Calculated properties

When Cu (Fm-3m) is measured, the volume is 11.81 Å³/atom (diffraction). Calculations on 4H-Cu [P63/mmc] with TPSS yield a volume of 11.4 A^3/atom.
With PBE, we obtain for InAuSb2 [P-4m2] (on the lattice of InGaSb2) a density of states N(E) averaged over approximately EF ± 0.2 eV of 0.549 states/eV per atom and an average Fermi velocity of 6.094 10⁵ m/s.
With MACE-MPA-0 (machine-learned potential), we obtain for S4 Se3 Te1 Zn8 [P3m1] a volume of 22.6 A^3/atom.
Calculations on Hf2 Ir1 Si8 Ti5 [Pm] ((010) biaxial strain, ε = +3.6%) with r2SCAN+SOC yield a density of states N(E) averaged over approximately EF ± 0.4 eV of 0.481 states/eV per atom.
With PBE, we obtain for Ag1 Cr1 Se2 [R3m] ((0001) biaxial strain, ε = -0.5%) a (0001) out-of-plane strain of 0.408 %.
Calculations on Hg1 Pb1 S3 Zn1 [P3m1] with MACE-MPA-0 (machine-learned potential) yield a C11 of 54.50 GPa, a C12 of 33.93 GPa, a C13 of 28.16 GPa, a C33 of 77.01 GPa and a C44 of -13.08 GPa.
Calculations on Ni1 P1 Se3 [R3] ((0001) biaxial strain, ε = -0.75%) with LDA yield a largest local magnetic moment (spin contribution) of 0.907 μ_B.
With PBEsol, we obtain for LiAg2Sn [Fm-3m] (on the lattice of LiPd2Sn) an average nearest-neighbor distance of 2.708 Å and an average distance from the Ag site to its 8 nearest neighbors of 2.708 Å.
Calculations on a sheet of Zr3Cl4F2 (-1.5% uniaxial strain in its plane, at right angles to a shortest lattice vector) with PBEsol yield an EA of 2.99 eV.
In the lab, Fe (Im-3m) shows a saturation moment per atom of 2.2 μB (bcc, 0 K). Calculations on bcc Fe with PBE yield a net magnetization of 2.21 μB/atom.
With PBE+U, we obtain for Cr1 Ge9 O20 [C2/m] a volume of 9.8 A^3/atom.
Calculations on K1 Nb1 O6 Sb2 [P4mm] with LDA yield an electron effective mass m* of 0.54 m₀.
Calculations on Ga2 Se1 Te1 [P-6m2] with PBE+D3(BJ) yield a volume of 27.3 A^3/atom.
Calculations on Cd2 S1 Se1 [P3m1] (+1.5% uniaxial deformation along [0001]) with revPBE yield a calculated Eg^dir of 0.878 eV.
With LAK, we obtain for A15 Mo3Ga [Pm-3n] a density of states N(E) averaged over approximately EF ± 0.2 eV of 0.427 states/eV per atom.
Calculations on Be1 Mn1 S1 Se1 [Pmm2] with LDA (remark: not the ground state) yield a volume of 18.1 A^3/atom.